r²SCAN run on PbMg4Te3Se2 in C2/m finished: volume = 26 Å³/atom
PBEsol run on Ag2PAsO6 in P-1 finished: lowest optical phonon at the zone centre (negative if imaginary) = 34.13 cm⁻¹
r²SCAN+D4 run on ordered Ba2MgSb1.5As0.5 in Cm finished: hole mass (harmonic mean over directions) = 0.412 m_e
PBEsol run on zinc-blende CdS in F-43m, +4.5% shear strain between [110] and [001] finished: energy relative to the unstrained cell = 4.095 meV/atom, shear stress = 1.175 GPa
optB88-vdW run on CuCN (copper cyanide) in P6mm finished: volume = 15 Å³/atom
r²SCAN run on TiSiO4 (titanium orthosilicate) in I-4 finished: volume = 21 Å³/atom
HSE06 run on In4NAs2Bi in P3m1 finished: formation energy = 0.1 eV/atom
MACE-MPA-0 (machine-learned potential) run on ordered MgGe0.5Si0.5P2 in I-4 finished: formation energy = -0.4 eV/atom
PBEsol run on ordered Mg0.25Zn0.75O in P-4m2, +3% equibiaxial strain in (001) (remark: without LO-TO splitting) finished: highest zone-center phonon = 563 cm-1
r²SCAN run on NbNiRhAl3 in I4/mmm finished: density = 6.668 g/cm³, mean distance to the nearest neighbour = 2.579 Å, lattice constant a = 4.127 Å, lattice constant c = 19.61 Å, mean distance from Ni to its 8 nearest neighbours = 2.530 Å, mean distance from Rh to its 8 nearest neighbours = 2.530 Å
r²SCAN+D3(BJ)-ATM run on chalcopyrite silver aluminium diselenide in I-42d finished: static dielectric constant = 8
PET-OMAD-S (machine-learned potential) run on ordered Ga0.25Al1.75NSb in R3m (remark: without LO-TO splitting) finished: highest zone-center phonon = 737 cm-1
rVV10 run on β-GaS in P63/mmc, +3.38% shear strain between [1-100] and [11-20] (remark: without LO-TO splitting) finished: highest zone-center phonon = 343 cm-1 [expt.: unstrained GaS (layered hexagonal, P63/mmc): highest zone-centre phonon 359 cm⁻¹ (Raman spectroscopy)]
PBEsol run on Nb2SiSb3 in P-4m2 finished: density of states within about 0.2 eV of the Fermi level = 0.347 states/eV per atom, shear modulus (Hill average) = 61.36 GPa, Young's modulus (Hill average) = 158.5 GPa, elastic constant C11 = 172.1 GPa, elastic constant C12 = 126.5 GPa, elastic constant C13 = 73.74 GPa
SevenNet-0 (machine-learned potential) run on Ag2CoBr4 in I-42m finished: formation energy = -0.4 eV/atom
MACE-MPA-0 (machine-learned potential) run on BaPtSb2 in P2/m (remark: without LO-TO splitting) finished: highest zone-center phonon = 172 cm-1
mBJ run on CsBe4As3 in P4/mmm finished: theoretical band gap = 1.2 eV
HSE06 run on ordered BaSe0.25Te0.75 in Pmmm finished: theoretical smallest direct gap = 2.372 eV
HSE06 run on Y2CuZnAs2O2 in P-4m2, +1.6% equibiaxial strain in (110) finished: density of states within about 0.2 eV of the Fermi level = 0.148 states/eV per atom, energy relative to the unstrained cell = 4.163 meV/atom, mean in-plane stress, positive in tension = 2.345 GPa
LDA run on ordered In0.75Al0.25Sb0.25As0.75 in Pmm2 finished: volume = 28 Å³/atom
r²SCAN0 run on InGaAl4As6 in P3m1 finished: theoretical band gap = 2.3 eV
r²SCAN run on ZnPb3Sn2Te6 in C2/m (remark: doubtful) finished: electron effective mass = 0.19 m_e
HSE06 run on Hf4InPC2 in P-6m2 finished: volume = 16 Å³/atom
optB88-vdW run on SrCa2Te3 in P-3m1 finished: hole mass (harmonic mean over directions) = 0.328 m_e
LDA run on HfNiP in P-6m2 finished: formation energy = -1.2 eV/atom
HSE06 run on Rb2InBiI6 in R3, external pressure of 3 GPa (remark: without LO-TO splitting) finished: highest zone-center phonon = 131 cm-1
optB88-vdW run on NaCuS in P63/mmc finished: volume = 18 Å³/atom
LDA run on Sn3Ge4 in R-3m (remark: doubtful: it includes the strain energy of another functional's geometry) finished: formation energy = 0.1 eV/atom
CHGNet 0.3.0 (machine-learned potential) run on Hf2ZnN in P63/mmc finished: lowest optical phonon at the zone centre (negative if imaginary) = 27.66 cm⁻¹
AM05 run on VRh in Cmmm finished: density of states within about 0.2 eV of the Fermi level = 0.829 states/eV per atom, mean Fermi velocity = 2.739 10⁵ m/s
TM run on Ti3InN2 in P63/mmc (remark: doubtful: it includes the strain energy of another functional's geometry) finished: formation energy = -1.4 eV/atom
r²SCAN run on ordered Na0.5Li0.5CaAs0.5P0.5 in Pm, (2,2) superlattice (remark: doubtful) finished: electron effective mass = 0.63 m_e